First-principles data

Crystal & Symmetry & Case & Method & Remark & Result & measured \\
\hline
NiPd & #166 & - & DFT (PBEsol) & - & mean atomic volume 13 Å³ per atom & - \\
Ni$_{3}$Ru$_{7}$ & #38 & +0.8% biaxial strain in the (100) plane & DFT (PBE) & - & mean atomic volume 13 Å³ per atom & - \\
Ge$_{2}$Pb$_{3}$Te$_{5}$ & #166 & - & DFT (LDA) & - & heat of formation -0.2 eV/atom & - \\
FeO$_{2}$SiSr & #123 & - & DFT (PBE) & - & heat of formation -0.7 eV/atom & - \\
GeSb2Se2Te2 & - & sheet, -1.5% biaxial strain in its plane & HSE06@PBE & - & theoretical bandgap 0.8 eV & - \\
AlLa$_{2}$O$_{6}$Ru & #123 & at 9 GPa & rev-vdW-DF2 & - & electronic density of states near the Fermi level (within about 0.2 eV) 0.346 states/eV per atom; maximum spin magnetic moment on a single atom 0.001 μ_B & - \\
fcc copper & - & - & DFT (r2SCAN) & - & mean atomic volume 11 Å³ per atom & volume = 11.49 Å³/atom (180 K, diffraction) \\
CoNi$_{6}$Pd & #166 & - & DFT (PBEsol) & - & mean atomic volume 11 Å³ per atom & - \\
HgPBr & Cm & -0.75% biaxial strain in the (001) plane & DFT (LDA) & - & mean atomic volume 25 Å³ per atom & - \\
gallium nitride & #187 & - & r²SCAN+D3(BJ) & doubtful: it includes the strain energy of another functional's geometry & energy relative to wurtzite 946.0 meV atom⁻¹ & - \\
lead iron tantalate & #225 & spins alternating (111) planes & DFT (r2SCAN) & - & magnetic moment per atom 0.0 μB per atom & - \\
Ge$_{2}$Li$_{2}$MgSi & #160 & - & PET-OMat-S (machine-learned potential) & - & elastic stiffness constant C$_{44}$ 24.25 GPa & - \\